Simulation summary

crystal & symmetry & theory & result & lab value \\
\hline
Mg2HfGeO6 & R3 & PBE & E$_{form}$ -2.64 eV per atom & - \\
cubic SZO & Pm$\bar{3}$m, cubic & LDA & V/N 13.8 Å3/atom & SrZrO3 (Pnma): volume 13.79 Å³/atom (diffraction) \\